rev-vdW-DF2 run on Sn2Ge2S3Te (Pm), sheet, 1 layer finished: average distance from each atom to its closest neighbor = 2.563 Å, thickness between the outermost atoms = 8.024 Å, lattice parameter a = 3.943 Å, cell parameter along the b axis = 4.695 Å
DFT (LDA) run on MoSeTe (P-3m1), sheet, 2 layers finished: ionisation energy = 4.36 eV
PET-OMAD-S (machine-learned potential) run on CNNb2 (P4/mmm) finished: volume = 10.8 Å³/atom
DFT-PBE run on (10-10) C2GaV surface (P6_3mc), 14.3 Å thin film finished: surface energy γ = 1.62 J m-2
DFT (r2SCAN) run on PdSn4 (Ccce), (001) surface, 9.6 Å film (remark: doubtful: it includes the strain energy of another functional's geometry) finished: surface energy γ = 0.66 J m-2
DFT-PBE run on Au2La (Imma), neutral v_Au defect, 24-site supercell finished: average displacement of first-nearest-neighbor atoms away from the defect site = -0.213 Å, largest atomic shift in the host crystal = 0.228 Å
PBE+rVV10L run on zinc blende BP finished: volume = 11.7 Å³/atom; vs experimental value: volume 11.68 Å³/atom (diffraction)
DFT (LDA) run on (11-20) ordered NiSe0.5S0.5 surface (P-6m2), 7.1 Å thin film finished: calculated band gap E_g = 0.00 eV
DFT (LDA) run on ordered WS0.5Se1.5 (P3m1), neutral Se_W defect (next to 6 Se), 24-site supercell finished: total spin magnetic moment of the cell = 0.003 μB, largest atomic spin magnetic moment = 0.001 μB
DFT-PBE run on (010) NbW3 surface (Cmmm), 4.5 Å thin film finished: work function = 4.56 eV
DFT-PBE run on Mg2GeSiN4 (Pc), neutral Mg-on-Ge antisite, 32-atom cell finished: calculated largest spacing between adjacent energy levels near the Fermi level = 3.130 eV, calculated E_LUMO − E_HOMO = 0.000 eV
DFT-PBE run on Rb2Sn2O3 (R-3m), Ba substituting for Rb (site 1 of 2), 1 in 8 finished: lattice parameter a = 6.189 Å, c-axis length = 15.06 Å, average bond length at the dopant site (6 nearest neighbors) = 2.941 Å, ΔV_atom/V_atom = -3.607 %
DFT-PBEsol run on NiGe, (100) film, about 8 Å thick, with Al for the outermost Ge (remark: doubtful) finished: electronic DOS in a window of about ±0.2 eV centered on the Fermi energy = 0.552 states/eV per atom
DFT-PBE run on (100) Ge2Si surface (Pmn2_1), H-capped slab of thickness 8.0 Å finished: calculated band gap E_g = 1.25 eV
DFT-PBE run on C6GeSi5 (P3m1), N_C defect (site 6 of 6), 1/24 substitution finished: lattice parameter a = 3.117 Å, c-axis length = 15.33 Å, average bond length at the dopant site (4 nearest neighbors) = 1.975 Å, ΔV_atom/V_atom = -0.228 %
DFT (LDA) run on (110) CoNiSi4 surface (I4_1/amd), 5.7 Å thin film (remark: doubtful: it includes the strain energy of another functional's geometry) finished: surface energy γ = 2.00 J m-2
DFT-PBE run on h-MgO (P6_3/mmc) finished: lattice parameter a = 3.517 Å, c-axis length = 4.230 Å, ρ = 2.954 g cm⁻³, average distance from each atom to its closest neighbor = 2.031 Å, shortest interatomic distance = 2.031 Å; vs experimental value: MgO (periclase, Fm-3m): density 3.56 g/cm³ (synthetic)
GFN1-xTB (tight binding) run on CSi (I4/mmm), neutral v_Si defect, biaxial ε_∥ = +2% on (001), 32 atoms/cell finished: electronic DOS in a window of about ±0.4 eV centered on the Fermi energy = 0.353 states/eV per atom
DFT (LDA) run on Ga2AlN3 (P3m1), (11-20) surface, 6.3 Å film finished: electron affinity (EA) = 4.21 eV
DFT-PBE run on (10-11) Li2N2Zr surface (P-3m1), 10.0 Å thin film finished: calculated band gap E_g = 1.30 eV
PET-OMat-S (machine-learned potential) run on GaNi2Sb (Pmn2_1) finished: bulk elastic modulus = 99 GPa
PET-MAD-S 1.6 (machine-learned potential) run on Mg3Cd3Zn6Se8S4 (Cm) finished: volume = 23.9 Å³/atom
DFT (r2SCAN) run on ordered Ta1.5Nb1.5W (Pmmm) finished: E_f = -0.01 eV/atom
DFT-PBE run on Mo4SSe4Te3, sheet finished: electronic DOS in a window of about ±0.4 eV centered on the Fermi energy = 0.287 states/eV per atom, enthalpy of mixing from the two-dimensional end members MoSeTe and MoSeS of the same structure type = 15.32 meV atom⁻¹
PBE+D3 run on AlGa2InO6 (R3), Cd_Ga defect (site 2 of 2), 1/8 substitution (remark: doubtful: it includes the strain energy of another functional's geometry) finished: energy of substitution = 3.38 eV
DFT-PBEsol run on B2 AuMg (Pm-3m) finished: electronic DOS in a window of about ±0.4 eV centered on the Fermi energy = 0.278 states/eV per atom
DFT (LDA) run on GeSi7 (R3m), Al substituting for Ge, 1 in 4 finished: lattice parameter a = 3.844 Å, c-axis length = 37.85 Å, average bond length at the dopant site (4 nearest neighbors) = 2.405 Å, ΔV_atom/V_atom = 0.506 %
HSE06@PBE run on Cd2MgO6Zn3, (10-10) film, approximately 10 Å in thickness, {11-20}-oriented in the parent hexagonal frame, mercury in place of the outermost cadmium finished: ionisation energy = 7.30 eV
DFT (r2SCAN) run on (110) B1 LaSe surface, 6.4 Å thin film finished: electronic DOS in a window of about ±0.2 eV centered on the Fermi energy = 0.546 states/eV per atom
DFT (r2SCAN) run on (11-20) CNbTa surface (P3m1), 6.2 Å thin film finished: average distance from each atom to its closest neighbor = 2.110 Å, height difference between the highest and lowest nuclei in the film = 4.583 Å, shortest interatomic distance = 2.076 Å
DFT-PBE run on HfO8Sn3 (Cmmm), Al_Sn defect (site 1 of 2), 1/6 substitution (remark: doubtful: the cell isn't fully relaxed) finished: calculated largest spacing between adjacent energy levels near the Fermi level = 1.949 eV, calculated E_LUMO − E_HOMO = 0.000 eV
DFT-PBE run on famatinite (Cu3S4Sb), neutral Cu_S defect, pure-element reservoirs, 32-atom supercell finished: E_form = 1.61 eV